Computed values

Within DFT-PBE, a neutral H_i center in Na2H (P-3m1, No. 164) (27 atoms per supercell) is found to have a density of states within about 0.4 eV of the Fermi energy of 0.185 states/eV per atom.
A neutral V_Pd center (4-fold site) in Pd6Si2Ge (P3, No. 143) (27 atoms per supercell) was studied in DFT (LDA), where its density of states within about 0.4 eV of the Fermi energy equals 0.233 states/eV per atom.
Within DFT-PBE, a neutral Ta_Ti center in TaTiSi2 (R-3m, No. 166) (28 atoms per supercell) is found to have a density of states within about 0.4 eV of the Fermi energy of 0.584 states/eV per atom.
Within DFT (LDA), a neutral V_N center in TaHfCN (R3m, No. 160) (28 atoms per supercell) is found to have a density of states within about 0.4 eV of the Fermi energy of 0.313 states/eV per atom.
Within PBE+D3(BJ), a neutral V_Ti center in TiHfSe4 (P-3m1, No. 164) (24 atoms per supercell) is found to have a density of states within about 0.4 eV of the Fermi energy of 0.403 states/eV per atom.
Within DFT-PBEsol, AuAgMg2 (P4/mmm, No. 123) is found to have a density of states within about 0.4 eV of the Fermi energy of 0.286 states/eV per atom.
Within DFT-PBEsol, a Sc_Zr center (site 6 of 6) in Co4Zr6GeSi5 (Cm, No. 8) (16.7% Sc substitution) is found to have a density of states within about 0.4 eV of the Fermi energy of 0.735 states/eV per atom.
Within DFT (LDA), NiCoSi4 (I4_1/amd, No. 141) is found to have a density of states within about 0.4 eV of the Fermi energy of 0.183 states/eV per atom.
A neutral V_C center in MoTaCN (P-6m2, No. 187) (32 atoms per supercell) was studied in DFT-PBEsol, where its density of states within about 0.4 eV of the Fermi energy equals 0.419 states/eV per atom.
Within DFT-PBEsol, a neutral C_i center in TiHfGe2Si2 (F222, No. 22) (36 atoms per supercell) is found to have a density of states within about 0.4 eV of the Fermi energy of 0.341 states/eV per atom.
A Sb_Sn center in SnCdZn3Ag3 (Pmm2, No. 25) (on 1 of 4 sublattice sites) was studied in DFT (LDA), where its density of states within about 0.4 eV of the Fermi energy equals 0.294 states/eV per atom.
A neutral Re_i center in MoRe3O12 (P4/mmm, No. 123) (32 atoms per supercell) was studied in r²SCAN+rVV10 (remark: doubtful), where its density of states within about 0.4 eV of the Fermi energy equals 0.230 states/eV per atom.
Within PBE+D3(BJ), WMoTe4 (Pmn21) is found to have a density of states within about 0.4 eV of the Fermi energy of 0.333 states/eV per atom.
A neutral O interstitial in Al2Pd3 (I4/mmm) (25-atom cell) was studied in DFT-PBE, where its density of states within about 0.4 eV of the Fermi energy equals 0.333 states/eV per atom.
AgTi2 (I4/mmm, No. 139) (at a (001) biaxial strain of +2%) was studied in DFT-r2SCAN, where its density of states within about 0.4 eV of the Fermi energy equals 0.618 states/eV per atom.
A neutral H_i center in C15 Zn2Hf (Fd-3m, No. 227) (24 atoms per supercell) was studied in DFT-PBEsol (remark: doubtful: the average over energy may be far from the value at the Fermi level itself, and can even change the other way), where its density of states within about 0.4 eV of the Fermi energy equals 0.812 states/eV per atom.
Within DFT-r2SCAN, AlTi3C (R-3m, No. 166) is found to have a density of states within about 0.4 eV of the Fermi energy of 0.624 states/eV per atom.
Hf2CO (R-3m, No. 166) was studied in DFT-r2SCAN, where its density of states within about 0.4 eV of the Fermi energy equals 0.257 states/eV per atom.
In the lab, MnInO3 (hexagonal manganite, P63cm) shows an ordered moment of 3.25 μB (for Mn, 1.5 K, neutron powder diffraction). Within DFT (LDA), MnInO3 (P6_3/mmc, No. 194) (remark: not the ground state) is found to have a density of states within about 0.4 eV of the Fermi energy of 0.187 states/eV per atom, a spin polarization near EF of -16.23 % and a highest spin magnetic moment among all atomic sites of 3.356 Bohr magnetons.
A Cu_Fe center in awaruite (FeNi3) (on 1 of 8 sublattice sites) was studied in DFT-PBE, where its density of states within about 0.4 eV of the Fermi energy equals 0.881 states/eV per atom, its spin polarization near EF equals -56.00 % and its highest spin magnetic moment among all atomic sites equals 2.897 Bohr magnetons.
NbSiC2 (P3m1, No. 156) was studied in DFT-PBE, where its density of states within about 0.4 eV of the Fermi energy equals 0.225 states/eV per atom.
Within optB86b-vdW, a neutral C_i center in TiZr2N3 (P2/m, No. 10) (24 atoms per supercell) is found to have a density of states within about 0.4 eV of the Fermi energy of 0.346 states/eV per atom.
Within r²SCAN+D3(BJ), a N_O center (site 2 of 4) in Sn5CdO6 (Pmm2, No. 25) (16.7% N substitution) is found to have a density of states within about 0.4 eV of the Fermi energy of 0.129 states/eV per atom.
Re2C (P6_3/mmc, No. 194) was studied in DFT-PBE, where its density of states within about 0.4 eV of the Fermi energy equals 0.271 states/eV per atom.